{"compound": "YCo5", "space_group": "P6/mmm", "system": "-1.5% biaxial strain in the (10-10) plane", "experiment": "unstrained YCo5 (P6/mmm): volume = 14.02 Å³/atom (diffraction)", "method": "PBE", "cell volume per atom [A^3/atom]": 14}
{"compound": "AuNb3", "space_group": "Pm-3n", "experiment": "volume = 17.73 Å³/atom (diffraction)", "method": "PBEsol", "cell volume per atom [A^3/atom]": 17}